Simulation summary

- PbV2O6 (space group P-31m): PBEsol bulk modulus B 105 GPa; vs measured: PbV2O6 (Pnma): bulk modulus = 86.1 GPa (synchrotron powder X-ray diffraction under pressure in neon)